rock-salt LaS in Fm-3m; r2SCAN; elastic constant C44: 24.97 GPa; Poisson's ratio (Hill average): 0.285; longitudinal speed of sound in a polycrystal: 5.039 km/s; transverse speed of sound in a polycrystal: 2.764 km/s; elastic Debye temperature: 311.6 K; vs experiment: Debye temperature = 276 K (calorimetric, low-temperature specific heat)
ZrSiC2 in P6_3mc; PET-OMat-S (machine-learned potential); elastic constant C44: 25.80 GPa; Poisson's ratio (Hill average): 0.344; longitudinal speed of sound in a polycrystal: 7.134 km/s; transverse speed of sound in a polycrystal: 3.474 km/s; elastic Debye temperature: 487.3 K
ZnReN2 in P6_3/mmc; PET-MAD-S 1.6 (machine-learned potential) (remark: doubtful: it relaxed to a cell whose proportions differ from the given one's by over 8%); elastic constant C44: 69.92 GPa; Poisson's ratio (Hill average): 0.304; longitudinal speed of sound in a polycrystal: 5.901 km/s; transverse speed of sound in a polycrystal: 3.131 km/s; elastic Debye temperature: 488.3 K
YLaAl2O6 in P-3m1; SevenNet-l3i5 (machine-learned potential); elastic constant C44: 111.1 GPa; Poisson's ratio (Hill average): 0.345; longitudinal speed of sound in a polycrystal: 6.827 km/s; transverse speed of sound in a polycrystal: 3.323 km/s; elastic Debye temperature: 474.1 K
Ti4AlC2As in P-6m2; MACE-MPA-0 (machine-learned potential); elastic constant C44: 105.5 GPa; Poisson's ratio (Hill average): 0.256; longitudinal speed of sound in a polycrystal: 7.460 km/s; transverse speed of sound in a polycrystal: 4.273 km/s; elastic Debye temperature: 593.2 K
MgCd4S5 in R3m; MACE-MPA-0 (machine-learned potential); elastic constant C44: 12.63 GPa
ScCu2InO4 in P-3m1; SevenNet-l3i5 (machine-learned potential); elastic constant C44: 19.58 GPa; Poisson's ratio (Hill average): 0.364; longitudinal speed of sound in a polycrystal: 5.741 km/s; transverse speed of sound in a polycrystal: 2.658 km/s; elastic Debye temperature: 373.3 K
TaNb2CN2 in P-6m2; MACE-MPA-0 (machine-learned potential); elastic constant C44: 76.18 GPa; Poisson's ratio (Hill average): 0.342; longitudinal speed of sound in a polycrystal: 6.882 km/s; transverse speed of sound in a polycrystal: 3.375 km/s; elastic Debye temperature: 506.1 K
Mg4TiSiO8 in P3m1; SevenNet-l3i5 (machine-learned potential); elastic constant C44: 48.44 GPa; Poisson's ratio (Hill average): 0.298; longitudinal speed of sound in a polycrystal: 7.293 km/s; transverse speed of sound in a polycrystal: 3.910 km/s; elastic Debye temperature: 580.9 K
Ga4PAs2Sb in P3m1; MACE-MPA-0+D3(BJ) (machine-learned potential); elastic constant C44: 29.47 GPa; Poisson's ratio (Hill average): 0.294; Vickers hardness (empirical estimate): 5.015 GPa; longitudinal speed of sound in a polycrystal: 4.723 km/s; transverse speed of sound in a polycrystal: 2.552 km/s; elastic Debye temperature: 295.3 K
Al2SeS in R3m; PET-OMAD-S+D3(BJ) (machine-learned potential); elastic constant C44: 14.50 GPa
Pt5InPb in P4/mmm; PET-OMat-S (machine-learned potential); elastic constant C44: 49.73 GPa; Poisson's ratio (Hill average): 0.357; longitudinal speed of sound in a polycrystal: 3.577 km/s; transverse speed of sound in a polycrystal: 1.688 km/s; elastic Debye temperature: 213.4 K
TiBiFe2O6 in R3; PET-OMat-S (machine-learned potential); elastic constant C44: 23.88 GPa; Poisson's ratio (Hill average): 0.376; longitudinal speed of sound in a polycrystal: 5.460 km/s; transverse speed of sound in a polycrystal: 2.434 km/s; elastic Debye temperature: 355.7 K
VSnS4 in P-3m1; PBE+D3(BJ); elastic constant C44: 13.54 GPa; largest spin moment on one atom: 1.017 μB
Co7PtPd6 in P4/mmm; MACE-MPA-0 (machine-learned potential); elastic constant C44: 121.6 GPa; Poisson's ratio (Hill average): 0.288; longitudinal speed of sound in a polycrystal: 5.275 km/s; transverse speed of sound in a polycrystal: 2.879 km/s; elastic Debye temperature: 402.2 K
Zn3SSeTe in P3m1; PET-OMat-S (machine-learned potential); elastic constant C44: 21.86 GPa; Poisson's ratio (Hill average): 0.290; longitudinal speed of sound in a polycrystal: 4.199 km/s; transverse speed of sound in a polycrystal: 2.283 km/s; elastic Debye temperature: 261.4 K